Computed values

| formula | space group | system | theory | result | expt. |
|---|---|---|---|---|---|
| tetragonal Cu2HgO4 | I41/a | - | r2SCAN+U | magnetization M 0.00 Bohr magnetons per atom | - |
| rhombohedral PbCd2TiO6 | R3 | - | G₀W₀@r2SCAN | G0W0 onset of fast impact ionisation for electrons 7.2 eV; calculated G0W0 band gap used for the impact ionization rates 2.46 eV; G0W0 onset of fast hole-initiated impact ionisation 4.0 eV; one-shot GW lifetime of electrons 15 eV above the bottom of the conduction band 1.20 fs | - |
| orthorhombic Si2P2S | Imm2 | - | TASK | calculated min. direct gap minus E_g (TASK mGGA) 0.21 eV | - |
| tetragonal Mn10FeGe9N20 | I-4 | - | r²SCAN | density 5.48 g cm⁻³; decomposition energy (negative if stable) 15 meV/atom; cohesive energy per atom 4.58 eV per atom; electronic density of states at the Fermi level N(E_F) 0.05 per eV per atom | - |
| orthorhombic CaCu2Ga (201) | Pnma | - | r²SCAN | work function 3.58 eV | - |
| rhombohedral WMoO3 | R3c | - | r2SCAN+U | cell volume per atom 12.0 Å3/atom | - |
| trigonal SnICl | P3m1 | - | r²SCAN | density 4.21 g cm⁻³; decomposition energy (negative if stable) 52 meV/atom; cohesive energy per atom 2.73 eV per atom | - |
| orthorhombic GeSiO4 | Cmmm | - | r²SCAN | cell volume per atom 8.5 Å3/atom | - |
| rhombohedral NiAl2GeO6 | R3 | temperature: 300 | Boltzmann equation in PET-OMat, on a structure that the potential relaxed and DFT didn't | mean phonon thermal conductivity κ_ph at 300 K from the Peierls-Boltzmann equation with a learned interatomic potential 13.72 W/m·K; lattice contribution to the thermal conductivity at 300 K, maximum over all directions (Boltzmann transport, machine-learnt potential) 13.85 W/m·K; κ_L along the lowest-κ direction at 300 K (MLIP, BTE) 13.65 W/m·K; lattice thermal conductivity anisotropy ratio κ_max/κ_min at 300 K (BTE, machine-learned potential) 1.01; mean lattice contribution to the thermal conductivity at 300 K with all elements monoisotopic (Boltzmann equation, machine-learnt potential) 13.95 W/m·K; mode-averaged relative phonon linewidth ⟨Γ/ω⟩ (MLFF + BTE, 300 K) 1.27 % | - |
| AlNb3O6 | P6322 | temperature: 300 | Boltzmann equation in PET-MAD, on a structure that the potential relaxed and DFT didn't | mean phonon thermal conductivity κ_ph at 300 K from the Peierls-Boltzmann equation with a learned interatomic potential 22.04 W/m·K; lattice contribution to the thermal conductivity at 300 K, maximum over all directions (Boltzmann transport, machine-learnt potential) 26.60 W/m·K; κ_L along the lowest-κ direction at 300 K (MLIP, BTE) 12.92 W/m·K; lattice thermal conductivity anisotropy ratio κ_max/κ_min at 300 K (BTE, machine-learned potential) 2.06; mean lattice contribution to the thermal conductivity at 300 K with all elements monoisotopic (Boltzmann equation, machine-learnt potential) 22.25 W/m·K; mode-averaged relative phonon linewidth ⟨Γ/ω⟩ (MLFF + BTE, 300 K) 0.74 % | - |
| orthorhombic KAg2SbS4 | I222 | - | r²SCAN | calculated direct band gap 1.07 eV | - |
| rhombohedral lithium indium oxide (LiInO2) | R-3m | - | HSE06 | calculated direct band gap 4.15 eV; bandgap calculated with spin–orbit coupling (SOC) 4.04 eV; density 5.87 g cm⁻³; decomposition energy (negative if stable) 21 meV/atom | LiInO2 (I41/amd): optical gap 4.0 eV (from a Tauc plot, at an unstated temperature, by diffuse reflectance, on a powder) |